Computed values

## Pb2STe in R3m
SevenNet-l3i5 (machine-learned potential) results
volume: 41.1 Å³/atom

## Ni4Pt3CoSi8 in No. 8, -1% uniaxial strain along [001]
PBEsol results
volume: 12.9 Å³/atom

## Ag2WHfS4 in No. 156, at 1 GPa
MACE-MPA-0 (machine-learned potential) results
volume: 18.8 Å³/atom

## titanium(IV) oxide in No. 180
Buckingham (force field) results
volume: 21.4 Å³/atom
expt.: TiO2 (P42/mnm): volume 10.38 Å³/atom (diffraction)

## Cr4CoMn7O16 in No. 21
PBE+U results
volume: 11.4 Å³/atom

## Cd2SrSb2 in No. 164
r2SCAN results
volume: 30.9 Å³/atom
expt.: volume 30.04 Å³/atom (diffraction)

## BiInAu3Ag in No. 187
PBE results
volume: 21.4 Å³/atom

## Sc2CaSi2 in No. 99
PET-OMAD-S+D3(BJ) (machine-learned potential) results
volume: 27.7 Å³/atom

## ordered Ga0.75Al0.25As in No. 38, -1.5% uniaxial strain along [001]
GFN1-xTB (tight binding) results
volume: 23.3 Å³/atom

## 4H-carborundum in No. 186, -1% biaxial strain in the (11-20) plane
PBE results
volume: 10.4 Å³/atom
expt.: unstrained SiC (R3m): volume 10.34 Å³/atom (diffraction)

## TaVCSi in No. 160
PBE results
volume: 12.9 Å³/atom

## ordered WSe0.5Te1.5 in No. 156
PBE+D3(BJ) results
volume: 23.1 Å³/atom

## rubidium hexachlorostannate(IV) in No. 225
MACE-MPA-0+D3(BJ) (machine-learned potential) results
volume: 28.7 Å³/atom
expt.: volume 28.94 Å³/atom (diffraction)

## ordered NiGe0.25Si0.75 in No. 146
PBEsol results
volume: 11.6 Å³/atom

## GeCO4 in P21
PBEsol results
volume: 10.2 Å³/atom

## trigonal K1.5Na0.5CrO4, -3% uniaxial strain along [0001]
LDA results
volume: 14.2 Å³/atom
expt.: unstrained K1.5Na0.5CrO4 (P-3m1): volume 15.97 Å³/atom (diffraction)

## tantalum(IV) carbide in No. 194
RPBE results
volume: 13.3 Å³/atom
expt.: TaC (Fm-3m): volume 11.04 Å³/atom (diffraction)

## ordered PbS0.8Se0.2 in No. 139, at 6 GPa
r2SCAN results
volume: 24.8 Å³/atom

## Co3Pd in P-3m1
PBEsol results
volume: 11.6 Å³/atom

## AlCoRuTa in No. 99
r2SCAN results
volume: 13.8 Å³/atom

## Ga3As2Sb in No. 156
r2SCAN results
volume: 24.8 Å³/atom

## Mn3Cs2GeF12 in No. 166
PBE+U results
volume: 17.9 Å³/atom

## TiNaSSe in No. 25, +2% biaxial strain in the (001) plane
PET-OMat-S (machine-learned potential) results
volume: 27.5 Å³/atom

## calcium difluoride in No. 136
r2SCAN results
volume: 16.0 Å³/atom
expt.: CaF2 (Fm-3m): volume 13.59 Å³/atom (diffraction)